Simulation summary

Crystal & Symmetry & System & Theory & Remark & Result \\
\hline
PdTiGe (101) surface & Pnma, no. 62 & - & r2SCAN meta-GGA & - & work function Φ 4.10 eV \\
Zr$_3$SiO & Cmcm, no. 63 & - & GGA-PBEsol & - & density ρ 6.57 g cm⁻³; E$_{compound}$ − E$_{competing}$ phases 4 meV per atom; DOS at E$_F$ 0.39 per eV per atom \\
PdTiSi & Pnma, no. 62 & - & HSE06 hybrid DFT & - & calculated bandgap energy 0.00 eV \\
Ni$_2$ScGe$_3$ & I4/mmm, no. 139 & - & r2SCAN meta-GGA & - & formation energy from the elements -0.34 eV/atom \\
Zr$_4$C$_3$ (101) surface & C2/m, no. 12 & - & the study of adsorption in HSE06+D4 (starting from r2SCAN's structures) & - & HSE06+D4 adsorption energy of hydrogen -1.01 eV; HSE06+D4 adsorption energy of nitrogen -3.64 eV; HSE06-D4 adsorption energy of H relative to that of N 2.626 eV \\
HfP$_2$S$_6$ & Fdd2, no. 43 & - & HSE06 hybrid DFT & - & calculated bandgap energy 3.34 eV \\
Bi$_5$Ba$_5$O$_{13}$ & C2, no. 5 & - & r2SCAN meta-GGA & - & density ρ 7.66 g cm⁻³; E$_{compound}$ − E$_{competing}$ phases 57 meV per atom; cohesive energy of the solid 4.56 eV/atom \\
BaPt3Cu2 & P6/mmm & - & DFT-LDA & - & net spin moment 0.00 μB per atom \\
CdCu$_2$SiTe$_2$Se$_2$ (100) surface & C2, no. 5 & - & r2SCAN+rVV10 & may be polar & surface energy γ 0.76 J m-2 \\
BeGeSb2 & I-42d & (112) surface & r2SCAN meta-GGA & may be polar & surface energy γ 0.75 J m-2 \\
ScHf3O & Pm-3m & (111) surface & r2SCAN meta-GGA & - & surface energy γ 1.55 J m-2 \\
V4Mo3Al & Im-3m & - & r2SCAN meta-GGA & - & atomic volume 14.3 Å^3/atom \\
Co$_2$FeB & Pnma, no. 62 & double counting: fixed, kelvin: 600 & r2SCAN+DMFT at 600 K with a fixed double counting & - & magnetic-ion PDOS normalized to the total DOS at the poorer DMFT gap edge (0 when the gap is absent or determined by a wide band) 0.00 % \\
PbBe$_2$Zr$_2$ & P4/mbm, no. 127 & - & r2SCAN meta-GGA & - & net spin moment 0.00 μB per atom \\
AlTe & P6$_3$/mmc, no. 194 & - & HSE06+D3 & - & calculated bandgap energy 1.12 eV \\
Al$_4$CaSrO$_8$ & P2$_1$, no. 4 & - & r2SCAN meta-GGA & - & net spin moment 0.00 μB per atom \\
RhBi$_{24}$As$_7$S$_{48}$ & P1, no. 1 & - & r2SCAN+rVV10 & - & calculated bandgap energy 1.18 eV \\
Zr$_3$NiN$_3$ & P4/mmm, no. 123 & - & r2SCAN meta-GGA & - & atomic volume 12.1 Å^3/atom \\
BeZnTe$_2$ & I$\bar{4}$2d, no. 122 & - & r2SCAN+rVV10 & - & density ρ 5.46 g cm⁻³; E$_{compound}$ − E$_{competing}$ phases 6 meV per atom; cohesive energy of the solid 3.14 eV/atom \\
LaVGe3 & P63/mmc & - & GGA-PBEsol & - & net spin moment 0.00 μB per atom \\
OsV$_3$Ta$_2$ (02$\bar{2}$1) surface & R$\bar{3}$m, no. 166 & - & r2SCAN meta-GGA & - & work function Φ 4.45 eV \\
hexagonal Gd2O3 & P-3m1 & - & an estimate of Ce³⁺'s light (PBEsol ΔSCF and a learned potential's force constants, scaled to measurement) & - & predicted energy of the 5d–4f luminescence of Ce³⁺ 2.94 eV \\
Cu$_4$Zr$_3$Si$_2$ & P$\bar{6}$2m, no. 189 & - & r2SCAN meta-GGA & - & density ρ 7.00 g cm⁻³; E$_{compound}$ − E$_{competing}$ phases -13 meV per atom; cohesive energy of the solid 5.23 eV/atom; DOS at E$_F$ 0.37 per eV per atom \\
HfCu$_4$Te$_4$ (101) surface & I$\bar{4}$2m, no. 121 & - & the study of adsorption in HSE06 (starting from r2SCAN+rVV10's structures) & at this coverage & HSE06 adsorption energy of H 0.76 eV \\
WLi$_6$N$_4$ & P4$_2$/nmc, no. 137 & - & r2SCAN meta-GGA & - & calculated bandgap energy 3.55 eV \\
InYTe$_2$ & R$\bar{3}$m, no. 166 & - & HSE06 hybrid DFT & - & calculated bandgap energy 0.25 eV \\
Ag$_3$In$_2$P$_3$O$_{12}$ & C2/c, no. 15 & - & r2SCAN+rVV10 & - & formation energy from the elements -1.89 eV/atom \\
AuRhCa (011) surface & Imma, no. 74 & - & r2SCAN meta-GGA & - & adsorption energy E$_{ads}$ of H at the r2SCAN level -0.71 eV; CO adsorption energy (r2SCAN) -2.888 eV; r²SCAN adsorption energy difference ΔE_H − ΔE_CO 2.18 eV \\
Ra3Ti2O7 & Fmm2 & - & HSE06 hybrid DFT & - & formation energy from the elements -3.01 eV/atom \\
TiNa$_2$TeO$_6$ & R3, no. 146 & - & r2SCAN+rVV10 & - & formation energy from the elements -2.18 eV/atom \\
Rb$_2$TeSe$_4$ & C2/m, no. 12 & - & r2SCAN meta-GGA & - & atomic volume 33.3 Å^3/atom \\
Al$_4$Mo$_2$Er (112) surface & I4/mmm, no. 139 & - & r2SCAN meta-GGA & - & work function Φ 4.12 eV \\